1. intermetallic PtAgCu₂ in I4/mmm: EAM (force field) volume 13.5 Å³ per atom
2. kesterite Cu₂ZnGeS₄, +2% biaxial strain in the (100) plane: HSE06 volume 19.2 Å³ per atom
3. lutetium aluminum gallium nitride LuAl₂Ga₂N₅ in R3m: r2SCAN volume 11.9 Å³ per atom
4. sodium lithium antimonide NaLi₂Sb in Fm-3m: mBEEF volume 18.8 Å³ per atom
5. Al₂Si₂SO₅ in Cm: r2SCAN volume 11.8 Å³ per atom
6. CuAgHgSnS₄ in I-4: PET-MAD-S 1.6 (machine-learned potential) volume 23.0 Å³ per atom
7. CO₂ in R-3c: r²SCAN+D3(BJ) (remark: doubtful) volume 13.9 Å³ per atom [lab value: CO2 (Pa-3): volume 14.82 Å³/atom (150 K, diffraction)]
8. InGaAl2Sb4 in P-4m2: LDA volume 29.5 Å³ per atom
9. yttrium zinc germanide YZn₂Ge in P4/mmm, +0.8% biaxial strain in the (001) plane: r2SCAN volume 18.8 Å³ per atom
10. AgScAu2Si2 in Amm2: HSE03 volume 17.6 Å³ per atom
11. LiInSb in P-3m1: PET-OMat-S (machine-learned potential) volume 28.7 Å³ per atom
12. intermetallic V₆MoRh in Cmmm: optPBE-vdW volume 13.7 Å³ per atom
13. Nb3CuAu2Zn6 in Cmmm, -3.6% uniaxial strain along [010]: HISS+SOC volume 15.3 Å³ per atom
14. LaPt3Zn2 in P6/mmm: HSE06 volume 18.1 Å³ per atom
15. ZrVAg in P4/nmm, at 5 GPa: PBEsol volume 16.6 Å³ per atom
16. In6NP4As in R3, -2% biaxial strain in the (0001) plane: LDA volume 22.7 Å³ per atom
17. Ca2SiGeO6 in Fm-3m: rigid-ion Morse (force field) volume 10.1 Å³ per atom
18. MgHgSe2 in C2/m: SG4 volume 23.7 Å³ per atom
19. cotunnite-type PbBr₂ in Pnma, at 2 GPa: LDA volume 26.7 Å³ per atom [lab value: PbBr2 (Pnma) at ambient pressure: volume 30.32 Å³/atom (diffraction)]
20. K2NiF4-type Rb2MgF4 in I4/mmm: vdW-DF3-opt2 volume 16.2 Å³ per atom
21. cesium calcium magnesium phosphide Cs₂CaMgP₂ in P-4m2: PET-MAD-S 1.6 (machine-learned potential) volume 31.9 Å³ per atom
22. intermetallic MoPt₂ in Immm: PET-OMAD-S (machine-learned potential) volume 14.9 Å³ per atom [lab value: volume 15.06 Å³/atom (diffraction)]
23. Cu2CdGeS2Te2 in C2: LDA volume 22.8 Å³ per atom
24. AlTaO4 in F-43m: PET-OMat-S (machine-learned potential) volume 24.2 Å³ per atom [lab value: AlTaO4 (C2/m): volume 11.73 Å³/atom (diffraction)]
25. intermetallic Y₂Ir₂Cu in Immm: LDA volume 18.6 Å³ per atom
26. Cd₅HgSSe₅ in R3: PET-MAD-S 1.6 (machine-learned potential) volume 28.4 Å³ per atom
27. ScGe2 in Cmcm, +2% biaxial strain in the (001) plane: r²SCAN+D3(BJ) volume 18.5 Å³ per atom
28. platinum germanide PtGe in P4/nmm: r2SCAN volume 16.1 Å³ per atom [lab value: PtGe (Pnma): volume 16.08 Å³/atom (diffraction)]
29. SiSn in R3m: GFN1-xTB (tight binding) volume 27.5 Å³ per atom
30. lead bismuth selenide Pb₃Bi₂Se₆ in R-3m: r²SCAN+rVV10 volume 28.9 Å³ per atom
31. rubidium sodium magnesium phosphide RbNaMg₂P₂ in P4mm: SG4 volume 24.6 Å³ per atom
32. SrNaN in I4mm: r²SCANh volume 17.2 Å³ per atom